Computed values

DFT-HSE06 predicts that CaAg4Zn2 (I4/mmm) has a computed energy gap of 0.00 eV. PBEsol+DMFT gives the (110) face of titanium tungsten nitride TiWN (No. 109) (4.5 Å thick film) a computed energy gap of 0.00 eV. DFT-HSE06 predicts that Ba2Mg2AsPO (Cmcm) has a computed energy gap of 0.99 eV. DFT-HSE06 predicts that the (100) face of Pd-Ag compound Pd$_{3}$Ag$_{4}$ (No. 71) (4.2 Å thick film) has a computed energy gap of 0.00 eV. DFT (LDA) predicts that the (110) face of Ag-Sn compound AgSn (No. 87) (15.0 Å thick film) has a computed energy gap of 0.00 eV. DFT-HSE06 predicts that the (101) face of Ta-Ir-Co compound Ta$_{4}$IrCo (No. 124) (7.8 Å thick film) has a computed energy gap of 0.00 eV. DFT-PBEsol predicts that Pd$_{6}$BC (No. 149) has a computed energy gap of 0.00 eV. optB88-vdW gives the (100) face of barium copper cadmium sulfide Ba$_{2}$Cu$_{2}$Cd$_{2}$S$_{5}$ (No. 12) (19.9 Å thick film) a computed energy gap of 0.96 eV. Experimentally, bulk Ba2Cu2Cd2S5 (C2/m) has a band gap of 2.21 eV (UV-vis diffuse reflectance). DFT (LDA) gives an atomically thin sheet of ordered W$_{0.4}$Mo$_{0.6}$Se$_{2}$ (No. 8) (2-layer-thick film) a computed energy gap of 1.23 eV. In experiments on bulk W0.4Mo0.6Se2 (alloy, P63/mmc), the smallest direct gap is 1.55 eV (single crystal, 300 K, A exciton transition energy, exciton binding not added, piezoreflectance). DFT-HSE06 predicts that the indium gallium scandium nitride InGa$_{2}$Sc$_{3}$N$_{6}$ (No. 38) has a computed energy gap of 1.42 eV. HISS+SOC predicts that Ta3TeI7 (P63mc) has a computed energy gap of 1.37 eV. DFT-HSE06 gives a thin film exposing the (111) face of hafnium silicide Hf$_{3}$Si (t ≈ 7 Å, outermost Hf atoms replaced with Nb) a computed energy gap of 0.00 eV. N12-SX predicts that the (11-20) face of francium scandium selenide FrScSe$_{2}$ (No. 194) (6.0 Å thick film) has a computed energy gap of 2.14 eV. DFT-r2SCAN predicts that ordered Sc$_{4}$Se$_{2.5}$S$_{0.5}$ (No. 71) has a computed energy gap of 0.00 eV. DFT-PBEsol gives a thin film exposing the (0001) face of V-Ru-Fe compound V$_{3}$Ru$_{2}$Fe$_{2}$ (around 12 Å in thickness, indices relative to the ordered structure's axes, outermost Fe exchanged for Co) a computed energy gap of 0.00 eV. N12-SX predicts that IrPTe(001) surface (No. 14) (9.1 Å thick film) has a computed energy gap of 0.44 eV.